Crystal  Space group  expt.  Method  Result
lutetium hydroxide  Pm  -  the RPA on parting layers (on PBE's orbitals, with r2SCAN+D4's spacing and relaxation)  RPA exfoliation energy 37.9 meV/Å^2
uranium manganese boride (UMnB4)  Pbam  -  r²SCAN  formation energy -0.55 eV per atom
rubidium hexaiodopalladate  Fm-3m  -  r²SCAN  formation energy -0.89 eV per atom
sodium titanium chloride (NaTiCl3)  Fddd  -  r2SCAN+U+rVV10  formation energy -1.95 eV per atom
La-Ni compound LaNi3  R-3m  volume 15.56 Å³/atom (diffraction)  PBEsol  average volume per atom 14.6 Å3/atom
lithium lead bromide (LiPbBr3)  R3c  -  r²SCAN  average volume per atom 29.7 Å3/atom
IrSbSe2S  Pnma  -  r2SCAN+rVV10  net magnetic moment μ 0.00 Bohr magnetons per atom
sodium plumbate  C2/m  -  r²SCAN  net magnetic moment μ 0.00 Bohr magnetons per atom
Cs2Zn3S4  Ibam  -  r2SCAN+rVV10  shear modulus 21 GPa; Young's modulus 52 GPa
Y-Th-U-Ru compound Y2ThURu4  I-42m  -  PBE  density 10.72 g/cm³; signed distance to the hull of all other phases (positive above) 83 meV per atom; cohesive energy of the solid 6.27 eV per atom; N(E_F) 0.88 per eV per atom
uranyl bromide  Pnma  -  r2SCAN+rVV10  shear modulus 18 GPa; Young's modulus 46 GPa
rubidium sodium bismuth chloride (Rb2NaBiCl6)  Fm-3m  -  HSEsol  average volume per atom 30.8 Å3/atom